Computed values

Task: estimate the HSE06 result for mercurous oxide (P3_121).
Answer: calculated smallest valence-to-conduction band separation at the same k-point 1.44 eV

Q: What does HSE06 give for cesium lead germanide (Cs2PbGe) (P-42c)?
A: The calculated smallest valence-to-conduction band separation at the same k-point is 1.30 eV and the calculated band gap with SOC is 1.14 eV.

Task: estimate the HSE06 result for InSb3O6 (Ia-3).
Answer: calculated smallest valence-to-conduction band separation at the same k-point 2.94 eV

Q: What does HSE06 give for potassium aluminum oxide (K8Al2O7) (P2_1/c)?
A: The calculated smallest valence-to-conduction band separation at the same k-point is 3.78 eV.

Q: What does HSE06 give for Be2Ga4Sn2SiO14 (P2_1)?
A: The calculated smallest valence-to-conduction band separation at the same k-point is 4.67 eV, the theoretical density is 5.53 g/cc and the decomposition energy ΔEd (compound minus competing phases) is 83 meV atom⁻¹.

Task: estimate the HSE06 result for SrPbDyTaO6 (P2_1/c) (remark: 4f levels left out).
Answer: calculated smallest valence-to-conduction band separation at the same k-point 5.02 eV

Q: What does HSE06 give for germanium monoselenide (R-3m)?
A: The calculated smallest valence-to-conduction band separation at the same k-point is 0.44 eV.
As measured, GeSe (Pnma) has a smallest direct gap of 1.15 eV (single crystal, room-temperature absorption).

Q: What does r2SCAN give for chalcopyrite ZnGeAs2 (I-42d)?
A: The calculated smallest valence-to-conduction band separation at the same k-point is 0.56 eV.
Measurements on it find a band gap of 1.15 eV (chalcopyrite, 300 K).

Task: estimate the HSE06 result for K2SeS4 (Pnma).
Answer: calculated smallest valence-to-conduction band separation at the same k-point 2.48 eV

Q: What does HSE06 give for B2OS2 (R-3m)?
A: The calculated smallest valence-to-conduction band separation at the same k-point is 5.02 eV.

Task: estimate the HSE06 result for CsKCdSiTe4 (C2/c).
Answer: calculated smallest valence-to-conduction band separation at the same k-point 1.73 eV, theoretical density 4.27 g/cc and decomposition energy ΔEd (compound minus competing phases) 18 meV atom⁻¹

Q: What does HSE06 give for SiC3 (F-43m)?
A: The calculated smallest valence-to-conduction band separation at the same k-point is 1.85 eV.

Q: What does HSE06 give for platinum tin oxide (Pt3SnO8) (R-3m)?
A: The calculated smallest valence-to-conduction band separation at the same k-point is 3.73 eV, the calculated band gap with SOC is 3.69 eV, the theoretical density is 8.24 g/cc and the decomposition energy ΔEd (compound minus competing phases) is 82 meV atom⁻¹.

Q: What does r2SCAN+U give for hafnium molybdenum oxide (HfMo2O5) (Cmcm)?
A: The calculated smallest valence-to-conduction band separation at the same k-point is 2.97 eV.

Task: estimate the HSE06 result for Y3Al3V2O12 (Ia-3d).
Answer: calculated smallest valence-to-conduction band separation at the same k-point 3.19 eV and calculated band gap with SOC 3.19 eV

Task: estimate the HSE06 result for InGa3Sb4 (P-43m).
Answer: calculated smallest valence-to-conduction band separation at the same k-point 0.53 eV and calculated band gap with SOC 0.28 eV
Experiment gives Ga0.75In0.25Sb (alloy, F-43m) a band gap of 0.5 eV (polycrystal, 300 K, electrical and optical).